{"compound": "tetragonal Li2SrTa2S7", "space_group": "I4/mmm", "system": "pressurized to 8 GPa", "method": "DFT (PBE)", "volume [Å³/atom]": 18}
{"compound": "ThGa", "space_group": "Pnma", "expt.": "volume = 25.58 Å³/atom (diffraction)", "method": "rVV10+SOC", "volume [Å³/atom]": 26}
{"compound": "rhombohedral ordered ZnS0.8Te0.2", "space_group": "R3m", "method": "DFT (PBEsol)", "volume [Å³/atom]": 21}
{"compound": "InAlO3", "space_group": "P63/mmc", "system": "at 3 GPa", "method": "DFT (PBEsol)", "volume [Å³/atom]": 11}
{"compound": "orthorhombic CrO3 (chromic anhydride)", "space_group": "Ama2", "system": "[001] axis strained uniaxially by +0.75%", "expt.": "unstrained CrO3 (Ama2): volume = 14.71 Å³/atom (diffraction)", "method": "DFT (LDA)", "volume [Å³/atom]": 13}
{"compound": "ZrCl4", "space_group": "P2/c", "expt.": "volume = 27.82 Å³/atom (diffraction)", "method": "DFT (LDA)", "volume [Å³/atom]": 25}
{"compound": "orthorhombic Tl2Cu2SnS4", "space_group": "Ibam", "expt.": "volume = 22.58 Å³/atom (175 K, diffraction)", "method": "MACE-MPA-0 (machine-learned potential)", "volume [Å³/atom]": 24}
{"compound": "rhombohedral Bi3SbTe6", "space_group": "R3m", "method": "PBE+D3(BJ)", "volume [Å³/atom]": 33}